We ran r2SCAN on CsLi$_{3}$O$_{2}$ (space group P$\bar{3}$m1, no. 164) and found that its m$_{e}$* is 0.50 m_e.
When Sn$_{3}$GeO$_{8}$ (space group C2/m, no. 12) is calculated with PBEsol, the m$_{e}$* is 0.18 m_e.
When Pb$_{2}$BiTaO$_{6}$ (space group Amm2, no. 38) is calculated with r2SCAN, the calculated band gap E$_{g}$ is 2.0 eV.
We ran PET-OMat-S (machine-learned potential) on In3AlN4 (space group Pm) (+1.5% biaxial strain in the (100) plane) and found that its strain energy per atom is 5.332 meV per atom and its direction-averaged in-plane stress σ$_{ip}$ (positive for tension) is 3.836 GPa.
When SnGeO$_{4}$ (space group Pmn2$_{1}$, no. 31) (-3% (010) biaxial strain) is calculated with WC, the calculated smallest direct gap is 1.216 eV.
We ran MACE-MPA-0 (machine-learned potential) on PtRhCo$_{2}$ (space group R$\bar{3}$m, no. 166) and found that its C44 is 99.92 GPa, its Hill-averaged Poisson ratio is 0.288, its polycrystalline P-wave velocity is 5.405 km s⁻¹, its v$_{t}$ (polycrystal) is 2.947 km s⁻¹ and its θ$_{D}$ from elastic constants is 412.4 K.
We ran MACE-MPA-0+D3(BJ) (machine-learned potential) on In2PN (space group P-4m2) and found that its V/N is 20 Å^3/atom.
When cubic CsCdCl3 (space group Pm-3m) is calculated with PBE0@PBE, the calculated band gap E$_{g}$ is 3.9 eV. Measurements on CsCdCl3 (P63/mmc) find an optical gap of 4.75 eV (optical absorption).